Simulation summary

formula & space group & case & method & driving force to decompose in water at pH 7 and 0 V [eV per atom] & share of its atoms other than O and H that dissolve or leave as gas at pH 7 and 0 V [%] & volume of the solids with oxygen that it turns into at pH 7 and 0 V, over its own \\
\hline
Sr3PdGa5 & P-62m & pH: 7 & a Pourbaix diagram (r2SCAN, with tabulated energies of ions and oxides) & 2.04 & 33 & 0.5 \\
LiSnSb & F-43m, No. 216 & pH: 7 & a Pourbaix diagram (r2SCAN, with tabulated energies of ions and oxides) & 0.93 & 33 & 0.5 \\